intermetallic Sc3Pd2Au in P4/mmm / r²SCAN / mean atomic volume: 18.4 Å3/atom
K2Rb2SSe in Pmn2_1, -1% biaxial strain in the (010) plane / PBEsol / mean atomic volume: 32.9 Å3/atom
WInO4 (tungsten indium oxide) in Cmmm / PET-MAD-S 1.6 (machine-learned potential) / mean atomic volume: 11.9 Å3/atom
CdTe in Cmc21 / PET-OMAD-S (machine-learned potential) / mean atomic volume: 34.3 Å3/atom [lab value: CdTe (F-43m): volume 34.01 Å³/atom (diffraction)]